Computed values

IrGe (P6_3/mmc) by SOGGA -> reflectance at 589 nm 64.74 %, refractive index at 589 nm 2.082, extinction coefficient at 589 nm 3.758, refractive index at 193 nm 2.263, extinction coefficient at 193 nm 2.750
Cu5Ti (Cmmm) by MACE-MPA-0 (machine-learned potential) -> bulk modulus 128 GPa
PtSi2 (Fm-3m) by LDA -> density of states within about 0.4 eV of the Fermi level 0.303 states/eV per atom
Ga2AlIr2YLa (Cm), m/n superlattice, m = 2, n = 2 by MACE-MPA-0 (machine-learned potential) -> volume 20 Å³ per atom
SnCuU (P6_3/mmc) by MACE-MPA-0 (machine-learned potential) -> volume 20 Å³ per atom
HgCu2SbSe2S2 (Fmm2), 1 + 1 superlattice by PET-MAD-S 1.6 (machine-learned potential) -> formation energy -0.2 eV per atom
tetragonal VLaO4 by r²SCAN -> lattice constant a 7.462 Å, lattice constant c 6.549 Å, density 4.623 g/cm³, mean distance to the nearest neighbour 1.841 Å, mean distance from La to its 8 nearest neighbours 2.511 Å [expt.: a = 7.457, c = 6.548 Å (powder)]
IrCu3 (P6_3/mmc) by PET-OMAD-S (machine-learned potential) -> volume 12 Å³ per atom
AuTi3 (P4/mmm) by SCAN -> density of states within about 0.4 eV of the Fermi level 0.951 states/eV per atom
C54 TiGe2 (Fddd) by SCAN -> density of states within about 0.4 eV of the Fermi level 0.358 states/eV per atom
SnSe2 (I-42d) by MACE-MPA-0+D3(BJ) (machine-learned potential) (remark: doubtful: it relaxed to a cell whose proportions differ from the given one's by over 8%) -> formation energy -0.3 eV per atom [expt.: SnSe2 (P-3m1): formation enthalpy = -120 kJ/mol (298 K, thermochemical tables)]
Ge2AsP (Amm2), 1 + 1 superlattice by PBEsol -> density of states within about 0.4 eV of the Fermi level 0.259 states/eV per atom